First-principles data

According to DFT-r2SCAN, Nb$_{3}$FeCu [No. 69] (under biaxial strain of -1.5% in the (001) plane) has a volume of 15.7 Å³/atom.
At the DFT-HSE06 level, TiWMn$_{4}$ [No. 164] shows a volume of 12.0 Å³/atom.
At the PET-OMat-S (machine-learned potential) level, Fe$_{2}$NiB [No. 62] shows a volume of 9.7 Å³/atom.
According to DFT-PBEsol, Na2ScTiO4 [P2/m] (+1.6% biaxial strain in the (001) plane) has a volume of 11.3 Å³/atom.
According to DFT (LDA), B2 RuAl [Pm-3m] (-1.6% biaxial strain in the (110) plane) has a volume of 12.7 Å³/atom. Experimentally, unstrained RuAl (Pm-3m) has a volume of 13.39 Å³/atom (diffraction).
At the rVV10 level, 1T-PtS2 [P-3m1] shows a volume of 19.1 Å³/atom. In experiments on it, the volume is 18.26 Å³/atom (diffraction).
According to r²SCAN+D3(BJ), Ta2SnS4Se2 [P3m1] has a volume of 21.9 Å³/atom.
At the DFT-r2SCAN level, In$_{2}$Al$_{6}$AsPSb$_{6}$ [No. 8] shows a volume of 28.7 Å³/atom.
At the DFT-PBEsol level, Ga3Al2N4Sb [Cm] (+3% biaxial strain in the (001) plane) shows a volume of 13.6 Å³/atom.
According to DFT-r2SCAN, Cd$_{3}$SiO [No. 74] has a volume of 18.9 Å³/atom.
At the r²SCAN+D3(BJ) level, CuBi [No. 51] shows a volume of 21.4 Å³/atom.
According to DFT-HSE06, MgCdZnSe2S [P21] has a volume of 24.8 Å³/atom.